MoReSe4 [P-6m2], at 4.5 GPa | r²SCAN+D3(BJ) | V/N: 18.8 A^3/atom
HgZnSeTe [P3m1, No. 156] | PET-OMat-S (machine-learned potential) (remark: without LO-TO splitting) | top zone-centre optical mode: 192 cm^-1
SiO2 [P6322] | PBEsol+D3(BJ) | softest optical mode frequency at q = 0 (negative if unstable): -75.08 cm^-1
LiPt2CuO6 [R32, No. 155] | PBE (remark: doubtful) | magnetization M: 0.15 μB per atom
RbNaTiF6 [F-43m, No. 216] | rSCAN | calculated E_g: 5.26 eV
Mn2ZnO4 [I41/a] | PBEsol (remark: not the ground state) | E_f: -1.60 eV/atom [measured: Mn2ZnO4 (hetaerolite, I41/amd): formation enthalpy -1337 kJ/mol, or -1.9796 eV/atom (298.15 K)]
ScCu3In2O6 [C2/m, No. 12], [010] axis strained uniaxially by +1.5% | SevenNet-l3i5 (machine-learned potential) | V/N: 13.9 A^3/atom
YGaAlN3 [Imm2] | PBEsol | V/N: 10.9 A^3/atom
elpasolite CLYC [Fm-3m, No. 225] | GLLB-SC (remark: doubtful) | directionally averaged hole effective mass (harmonic mean): 1.778 mₑ
Ga3Al2N2Sb3 [Cm, No. 8] | PBEsol | density of states within about 0.2 eV of the Fermi energy: 0.181 states/eV per atom
Mg5S4Se [Cm, No. 8] | PET-OMat-S (machine-learned potential) | bulk elastic modulus: 52 GPa
Sn5SSe4 [Immm, No. 71] | PET-MAD-S 1.6 (machine-learned potential) | E_f: -0.42 eV/atom
B1 aluminum nitride | MACE-MPA-0 (machine-learned potential) | ΔE relative to the WZ phase: 173.4 meV/atom
ScInN2 [R-3m] | PET-MAD-S 1.6 (machine-learned potential) | softest optical mode frequency at q = 0 (negative if unstable): 104.9 cm^-1
Mn3Zn2Tl [P4/mmm, No. 123] | PBEsol | magnetization M: 1.73 μB per atom
Cu2AlGaO4 [P-3m1, No. 164] | PBE0 | calculated E_g: 3.04 eV [measured: CuAl0.5Ga0.5O2 (alloy, R-3m): band gap 2.84 eV (optical absorption)]
Co2Ni2GeSi3 [Pm], +2% uniaxial strain along [001] | GFN1-xTB (tight binding) | strain-induced change in total energy: 1.553 meV/atom | applied uniaxial stress (σ > 0 for tension): 2.018 GPa
zinc zirconate (ZnZrO3) [R3c, No. 161] | PBE | ρ: 5.634 g cm⁻³ | mean nearest-neighbour distance: 2.027 Å | lattice parameter a: 5.356 Å | unit-cell edge length c: 14.56 Å | average distance from the Zr site to its 3 nearest neighbors: 2.069 Å
LiVNBr [P-6m2, No. 187], at 4 GPa | LDA | magnetization M: 0.09 μB per atom
SnGe3HfSiAs8 [Pm, No. 6] | PET-OMAD-S (machine-learned potential) | E_f: 0.12 eV/atom
BiSb3Se6, two-dimensional structure | LDA | IP: 5.72 eV
Heusler TiCo2Mn, sheared by +2.4% between the [110] and [001] axes | LDA | calculated E_g: 0.00 eV
orthorhombic platinum monogermanide, (001) plane strained biaxially by -0.8% | MACE-MPA-0 (machine-learned potential) | V/N: 16.7 A^3/atom [measured: unstrained PtGe (Pnma): volume 16.14 Å³/atom (diffraction)]
Al3B2P2As3 [R3m], -1% biaxial strain in the (11-20) plane | PBE | unit-cell edge length c: 46.10 Å | ρ: 3.513 g cm⁻³ | mean nearest-neighbour distance: 2.184 Å | shortest As–neighbor distance in the first coordination shell: 2.077 Å | longest As–neighbour distance in the first coordination sphere: 2.465 Å | strain perpendicular to the (11-20) plane: 0.570 %